DFT results

We ran PET-OMat-S (machine-learned potential) on orthorhombic Al₃AgTi₂ [Cmmm, orthorhombic] and found that its formation energy is -0.33 eV per atom.
We ran GGA-PBEsol on tetragonal Pd₄Ti [I4/m, tetragonal] and found that its V/N is 14.6 Å³ per atom.
We ran GGA-PBEsol on monoclinic KRbSb₂S₄ [C2, monoclinic] (-0.8% (001) biaxial strain) and found that its V/N is 30.0 Å³ per atom.
When rhombohedral Al₄P₃Bi [R3m, rhombohedral] is calculated with r²SCAN+SOC, the formation energy is -0.45 eV per atom.
When triclinic AgLu₃O₆ [P-1, triclinic] is calculated with HSE12, the bulk modulus K is 164 GPa.
We ran WC on rock-salt SnSe [Fm-3m] and found that its V/N is 26.3 Å³ per atom. When it is measured, the volume is 27.27 Å³/atom (diffraction).
We ran DD-RSH-CAM on rhombohedral HfLa₂MgO₆ [R3, rhombohedral] and found that its calculated electronic band gap is 7.66 eV.
We ran DD-RSH-CAM on AlB2N3 [Imm2] (+2% biaxial strain in the (010) plane, other dimensions held) and found that its calculated direct gap E_g,dir is 5.718 eV.
We ran DFT-LDA on orthorhombic NiY₂P [Amm2, orthorhombic] and found that its density of electronic states g(E) within roughly 0.2 eV on either side of the Fermi level is 0.886 states/eV per atom and its average band velocity magnitude at E_F is 2.180 10⁵ m/s.
We ran r²SCAN on orthorhombic NiCuMo₂ [Pmm2, orthorhombic] (at the lattice parameters of Mo₂IrNi) and found that its density of electronic states g(E) within roughly 0.2 eV on either side of the Fermi level is 0.771 states/eV per atom, its average band velocity magnitude at E_F is 3.187 10⁵ m/s, its intraband plasma frequency ω_p (isotropic average) is 4.609 eV and its ρ_0λ averaged over transport directions is 10.71 10⁻¹⁶ Ω m².
When trigonal potassium hexafluoropalladate(IV) (K₂PdF₆) [P-3m1, trigonal] is calculated with GGA-PBEsol, the calculated electronic band gap is 2.12 eV.
We ran DFT-LDA on tetragonal Al₂CS [I-42d, tetragonal] and found that its formation energy is -0.69 eV per atom.
When tetragonal SnZnCdSe₄ [I-4, tetragonal] ((001) biaxial strain, ε_∥ = +2%, ε_⊥ = 0) is calculated with GGA-PBEsol (remark: doubtful), the static ε_r is 12.1.
We ran HSE on KNa2ZnH5 [Immm] (-1.5% biaxial strain in the (001) plane) and found that its calculated electronic band gap is 1.91 eV.
We ran GGA-PBEsol on trigonal WZrTa₂C₂ [P3m1, trigonal] (at the lattice parameters of Ta₂NbWC₂) and found that its out-of-plane (c-axis) ρλ product is 36.09 10⁻¹⁶ Ω m².
We ran GGA-PBEsol on trigonal AlGa₂AsSb₂ [P3m1, trigonal] and found that its bulk modulus K is 56 GPa.